DFT results

compound	space group	case	functional	remark	maximum zone-center phonon frequency (no LO-TO splitting) [cm^-1]	measured
HfMg₂Y₃	P4/mmm, no. 123	-	PBEsol	without LO-TO splitting	223	-
NbO₆SnTa	Cm, no. 8	(001) biaxial strain, ε∥ = +1%, ε⊥ = 0	HSE06	doubtful: a control may not isolate what it is meant to, or may not be quite as described; without LO-TO splitting	896	-
PbTi₂Zn	P4/mmm, no. 123	lattice parameters set to Ti₂ZnGa values	PBEsol	without LO-TO splitting	353	-
BiBrCa₂	R-3m, no. 166	-	HSE06	without LO-TO splitting	199	-
delafossite CuAlO2	R-3m	-1% biaxial strain in the (11-20) plane	r2SCAN	without LO-TO splitting	799	unstrained CuAlO2 (delafossite 3R, R-3m): highest zone-centre phonon 773 cm⁻¹ (powder, 300 K, Raman spectroscopy)
HfPd₃	Pm-3m, no. 221	-	PET-OMat-S (machine-learned potential)	without LO-TO splitting	194	-
Cr3Si-type PtV₃	-	+2.4% isotropic strain within the (001) plane	CHGNet 0.3.0 (machine-learned potential)	without LO-TO splitting	181	-
InIr₂Sn	P4/mmm, no. 123	-	PET-OMAD-S (machine-learned potential)	without LO-TO splitting	195	-